According to r2SCAN meta-GGA, ZrCuSn [Pnma] (cell setting with b < a < c) has a lattice constant a of 6.697 Å, a lattice constant b of 4.329 Å and a lattice constant c of 7.713 Å. Experimentally, it has a = 6.628 Å (experimental cell quoted from ICSD 190123, on the paper's own axes).
According to harmonic transition-state theory on r2SCAN+rVV10//rev-vdW-DF2, the reaction NbF2* → NbF* + F* on Si-terminated NbSi2(10-12) (remark: the same calculation in rev-vdW-DF2 missed its lab check on barriers; the saddle has no imaginary mode on a rigid slab) has a log10 of the backward rate constant in s⁻¹ (300 °C, per site at unit coverages) of 4.4.
At the r2SCAN-D4/SMD//B3LYP-D4 level, the aqueous cleavage of the Si-Sn bond of SiF3-SnH3 (a cluster model of SiGeSn) by HF2⁻ (3 further explicit waters, etchant at 1 mol/L, associative path) (remark: this method missed its lab check) shows a Gibbs energy of the fourth transition state relative to the separated reactants (H transfer, 25 °C) of -42.8 kJ/mol and a Gibbs energy of the product complex relative to the separated reactants (25 °C) of -135.9 kJ/mol.
According to transition-state theory on RPBE//r2SCAN+rVV10, the reaction (O)2Zr(C5H5)(NMe2)* + H2O → (O)2Zr(C5H5)(OH)* + HNMe2 (co-reactant's ligand exchange; following O-H* + ZrCp(NMe2)3 → O-Zr(C5H5)(NMe2)2* + HNMe2 and then O-H* + O-Zr(C5H5)(NMe2)2* → (O)2Zr(C5H5)(NMe2)* + HNMe2; the grafted Zr is bonded to three O of the surface) on hydroxylated monoclinic ZrO₂(-111) with 4.5 bridging OH/nm² (1.33 nm² simulation cell) (remark: r2SCAN+rVV10 missed its lab check on barriers) has a log10 of the rate constant of crossing the barrier in s⁻¹ (from the adsorbed state, 400 °C) of 10.0.
At the r2SCAN+rVV10 level, GeCl₄/c-TaN(100), clean surface, distorted (adsorbed without dissociation, 0.65/nm²) (remark: partly dissociated, with a bond stretched by over 18%; the thin slab distorts; the surface is metastable, as it has a lower form; at best metastable, as a reacted form is lower in r2SCAN+rVV10) shows a deformation energy of the surface of 0.90 eV, a deformation energy of the adsorbate of 5.92 eV, an interaction energy of the deformed adsorbate and surface of -13.17 eV, a nonlocal dispersion term of the adsorption energy of -0.67 eV, a zero-point energy change on adsorption of 0.00 eV and a highest harmonic wavenumber of the adsorbate of 273 cm-1.
According to transition-state theory on optB88-vdW//r2SCAN+rVV10, the reaction Hf(NEtMe)4 → C12H31HfN4* + H* (by C-H scission; Hf(NEtMe)4 = tetrakis(ethylmethylamido)hafnium) at a full inhibitor layer of acetylacetone (enol) (bound by Hacac → C5H7O2* + ½ H2; 2.7 per nm²), less one molecule per cell, on pristine W(110) (surface cell area 1.48 nm², p = 10 Pa) (remark: not checked against measurements; an unconfirmed saddle; with estimated vibrations) has a Arrhenius activation energy of the reaction from the adsorbed state (250 °C) of 0.55 eV, a log10 of the rate constant of the reaction from the adsorbed state in s⁻¹ (250 °C) of 4.1 and a log10 of the reaction probability per collision (250 °C) of -5.6.
According to rev-vdW-DF2 on r2SCAN+rVV10 geometries, one Ru atom on an unsupported 1H-MoS₂ monolayer in which a single Mo is replaced with Nb (remark: the same calculation in r2SCAN+rVV10 missed its lab check) has a binding energy (at its deepest site, against the free atom, positive if bound) of 4.11 eV, an energy relative to the free atom (at the transition state for passing through) of -1.12 eV, an energy relative to an adatom on the pristine sheet (at its deepest site) of -0.91 eV and an energy relative to an adatom on the pristine sheet (at the transition state for passing through) of 2.08 eV.
According to ωB97M-V//ωB97X-D3(BJ), gaseous FeF2 (name: iron difluoride) has a change in the cation's energy on relaxing from the neutral's geometry of -0.19 eV and a change in the anion's energy on relaxing from the neutral's geometry of -0.03 eV.
According to ωB97M-V//ωB97X-D3(BJ), the gas-phase dissociation C6F12O → i-C3F7 + CF3CF2CO (parent molecule: perfluoro(2-methyl-3-pentanone)) (remark: not checked against measurements) has a bond dissociation energy at 0 K of 3.26 eV.
At the r2SCAN meta-GGA level, Ga replacing In adjacent to an In vacancy in bixbyite In₂O₃ [Ia-3] (defect charge -3, sites: In (6 × O at 2.18 Å) and In (6 × O at 2.13–2.23 Å)) shows a Bader charge of In (one atom 4.5 Å from the defect's centre) of 1.94 e.
At the binary-encounter-Bethe (BEB) theory on Hartree-Fock orbitals with an ωB97M-V threshold level, gaseous ZrCl(NMe2)2 (name: chlorobis(dimethylamido)zirconium) (remark: not checked against measurements; Hartree-Fock's electronic state may differ from DFT's) shows an electron-impact ionization rate coefficient (Maxwellian electrons, kT = 2 eV) of 1.5e-15 m³/s, an electron-impact ionization rate coefficient (Maxwellian electrons, kT = 3 eV) of 7.3e-15 m³/s, an electron-impact ionization rate coefficient (Maxwellian electrons, kT = 5 eV) of 3.7e-14 m³/s and an electron-impact ionization rate coefficient (Maxwellian electrons, kT = 10 eV) of 1.7e-13 m³/s.
According to B3LYP-D4/C-PCM, the first intermediate in the aqueous cleavage of the Si-O bond of SiH(OH)2-OSiH3 (a cluster model of hydrogen silsesquioxane) by water (helped by H3PO4) (3 further explicit waters, etchant at 1 mol/L, associative path; at this point: adduct) has a Si-O distance (bond to the leaving group) of 1.716 Å.
At the r2SCAN meta-GGA level, the O_i–P_Cu defect pair in Cu [Fm-3m] (cell with 108 lattice sites, defect–defect distance 3.98 Å, 1 bridging host atom, O 6-fold coordinated to Cu) shows a displacement of P off the lattice site of 0.04 Å.
At the DD-PBE0 on HSE06 geometries level, N replacing O adjacent to P replacing Si in alpha-quartz SiO₂ (charge -1, spin 1/2, about C1 symmetry, nucleus: O with 1 Si at 1.60 Å and 1 P at 1.79 Å, 1.79 Å from the atom with the most spin) (remark: this charge is never the stable one) shows an isotropic ¹⁷O hyperfine coupling a of -125 MHz, an axial ¹⁷O hyperfine coupling b (A∥ = a + 2b) of -33.1 MHz, a quadrupole coupling eQVzz/h of ¹⁷O of -5.44 MHz and a net spin on the atom (in its Voronoi cell) of 0.198 electrons.
At the r2SCAN+rVV10 level, a single layer of Ga₂S₃ adopting an α-In₂Se₃-type lattice (uniform polarization reversal at fixed lattice) (remark: not checked against measurements) shows a switching barrier of 92.32 meV per 5-atom cell.
According to HSE06 hybrid DFT, Mn replacing Ga in wurtzite GaN (charge 0, spin 2, about C3v symmetry, nucleus: Mn with 4 N at 1.91 to 2.01 Å, part of the defect and with the most spin) (remark: not checked against measurements) has a quadrupole coupling eQVzz/h of ⁵⁵Mn of 109 MHz and a field-gradient asymmetry η of 0.00.